Calculated properties

| Compound | Space group | System | Method | Result | experimental value |
|---|---|---|---|---|---|
| Ca3PN | Pm-3m | - | PBE | computed energy gap 0.82 eV | - |
| LiLuO2 | No. 8 | - | r²SCAN | ΔHf -3.17 eV atom⁻¹ | - |
| CsCaZnCl5 | No. 15 | - | HSE06 | computed smallest direct band-gap energy Eg,dir 6.22 eV | - |
| Cs2K4S3 | No. 182 | - | r²SCAN | V/N 31.9 Å^3/atom | - |
| NpPt2Ge2 | No. 14 | temperature: 1200 | PET-OMat, by classical dynamics at 300 K | linear thermal expansivity at 300 K by molecular dynamics using a universal machine-learned force field 13.9 ppm/°C | - |
| CeUO4 | No. 166 | - | r²SCAN+U | V/N 13.7 Å^3/atom | - |
| Ca(ClO4)2 | No. 111 | - | r²SCAN | V/N 13.9 Å^3/atom | Ca(ClO4)2 (Pbca): volume = 13.46 Å³/atom (295 K, diffraction) |
| Hf7O8N4 | No. 2 | - | r²SCAN+rVV10 | ΔHf -3.12 eV atom⁻¹ | - |
| Y6NiZn2 | No. 71 | (100) slab | PET-MAD, on a structure that it relaxed and DFT didn't | MLIP adsorption energy E_ads of H at the MLIP-relaxed geometry -1.11 eV; E_ads(CH3) from MLIP relaxation -0.43 eV; adsorption energy difference E_ads(H) − E_ads(CH3) from MLIP relaxations -0.68 eV | - |
| HeCoF3 | No. 174 | - | r²SCAN+U | magnetization M 0.00 Bohr magnetons per atom | - |
| NHCl | No. 2 | - | r²SCAN+rVV10 | D_calc 1.70 g/cc; signed distance to the hull of all other phases (positive above) 391 meV atom⁻¹; cohesive energy (E_coh) 2.86 eV atom⁻¹ | - |
| Th2Au2In | P4/mbm | - | r²SCAN | D_calc 12.58 g/cc; signed distance to the hull of all other phases (positive above) -18 meV atom⁻¹; cohesive energy (E_coh) 4.95 eV atom⁻¹; total density of states (TDOS) at EF 0.71 per eV per atom | - |